1. 2H-WTe2 (P63/mmc), sheet, 4 layers: PBE+SOC ionization potential 4.41 eV
2. PdCoOSe (R3m), (11-20) surface, 7.9 Å film: PET-MAD-S 1.6 (machine-learned potential) surface energy per unit area 0.63 J/m^2
3. ordered Mg₀.₇₅Zn₀.₂₅S (No. 187), (112̄0) face, 4.2 Å film: PBEsol ionization potential 5.99 eV
4. Ga₉InY₂N₁₂ (No. 1): PET-OMat-S (machine-learned potential) enthalpy of formation -0.56 eV atom⁻¹
5. TiSiC2 (P63mc), neutral C interstitial, 32-atom cell, from the pure elements: PBEsol (remark: doubtful: it includes the strain energy of another functional's geometry) E_f 1.50 eV
6. VZrSe₂Te₂ (No. 6), two-dimensional structure, 2 layers: PBE+D3(BJ) mean nearest-neighbour distance 2.623 Å, separation of the outermost nuclei along the surface normal 9.763 Å, mean interlayer distance 6.290 Å
7. WSSe (R3m), sheet, 2 layers: HSE06@PBE calculated energy band gap 1.56 eV; vs observed: WSSe (R3m): optical gap = 1.77 eV (film, 1 layer, 295 K, micro-photoluminescence peak)
8. GaPSe₄ (No. 82), (100) face, 12.0 Å film: SCAN (remark: doubtful: it includes the strain energy of another functional's geometry) surface energy per unit area 0.36 J/m^2
9. 2H-Si₀.₅Ge₀.₅, (112̄0) face, 7.9 Å film, hydrogen-capped: PBE electron affinity (EA) 3.11 eV
10. Ga2Al2P3Sb (R3m), Te substituting for Sb, 1 in 4: PBE+D3(BJ) (remark: doubtful: it includes the strain energy of another functional's geometry) substitution energy E_sub -0.05 eV
11. CoFeMg₉Ca (No. 187): MACE-MPA-0 (machine-learned potential) bulk modulus K 35 GPa
12. YKO₂ (No. 166): MACE-MPA-0 (machine-learned potential) average volume per atom 16.6 A^3/atom
13. AgLi₃F₄ (No. 229): PBEsol calculated energy band gap 1.78 eV
14. TlGa3Ge4Te4 (Cm): PBE+D3(BJ) average volume per atom 28.6 A^3/atom
15. NbMoO4 (P21/c): PBE net magnetic moment μ 0.49 μ_B/atom
16. Sn₂Li₇ (No. 65), neutral lithium antisite on the tin site (next to 13 Li and 1 Sn), 36-atom cell, Sn-rich: r²SCAN E_f 2.11 eV
17. PbCa₃F₈ (No. 65): HSE06@PBE calculated largest E_g near the Fermi energy 6.478 eV, calculated energy of the lowest unoccupied state relative to the highest occupied state 6.478 eV
18. Cu₂Ru₄Ta₃Ti₃ (No. 164), substitutional scandium on the titanium site (14-fold site), 16.7% Sc: r²SCAN cell length a 4.393 Å, unit-cell parameter c 10.83 Å, average nearest-neighbor distance at the 14-coordinate dopant site 2.905 Å, change in cell volume per atom 1.037 %
19. Nb2Mo3 (C2/m): PBE softest optical mode frequency at q = 0 (negative if unstable) 146.6 cm^-1
20. Al₂InAs₂Sb (No. 44), (010) face, 4.2 Å film: r²SCAN+D3(BJ) (remark: doubtful: it includes the strain energy of another functional's geometry) surface energy per unit area 0.67 J/m^2
21. HfSiO4 (P21), B substituting for Si (site 1 of 2), 1 in 4: PBE total spin moment m_s of the cell 1 μB, maximum atom-resolved spin moment 0.445 μB
22. zinc-blende CuCl (F-43m), (110) surface, 13.4 Å film: HSEsol (remark: doubtful: the cells may differ in a second way, such as a distortion that only some of them made, so their differences needn't come from the stated change) electron affinity (EA) 3.81 eV
23. ordered Ga₀.₅Al₀.₅As (No. 156): PBEsol calculated energy band gap 0.76 eV
24. beta-trigermanium tetranitride, (0001) face, 4.7 Å film: WC electron affinity (EA) 5.77 eV
25. Al2PAs (Pmn21), (110) surface, 10.2 Å film: HSE06@PBE calculated minimum direct band gap 2.572 eV
26. yttrium orthoniobate (YNbO₄) (No. 13), (001) face, 5.3 Å film: LDA calculated minimum direct band gap 3.970 eV; vs observed: bulk YNbO4 (C2/c): band gap = 4.1 eV
27. niobium(III) nitride (NbN) (No. 109), (110) face, 6.1 Å film: PBEsol ionization potential 3.00 eV
28. Cu₃MgS₂Se₂ (No. 156), substitutional silver on the magnesium site, 1 in 4: r²SCAN DOS within ~0.4 eV of E_F 0.642 states/eV per atom
29. GaIn₂AlAs₄ (No. 111): PBE excess enthalpy over a mechanical mixture of P4̄3m Al₃GaAs₄ and P4̄3m In₃GaAs₄ 10.01 meV per atom
30. ordered Sc₀.₆Ga₀.₄N (No. 12), (001) face, 9.8 Å film: PBEsol mean nearest-neighbour distance 2.023 Å, extent of the slab's atomic coordinates along the surface normal 8.853 Å, shortest interatomic distance d_min 1.923 Å
31. Li2Mo6P3Cl3 (Pm): PBE+D3(BJ) cell length a 7.998 Å, lattice parameter b 4.383 Å, unit-cell parameter c 8.171 Å
32. ordered Zr₀.₅Ti₀.₅Si (No. 26): PBEsol cell length a 3.697 Å, lattice parameter b 5.139 Å, unit-cell parameter c 6.739 Å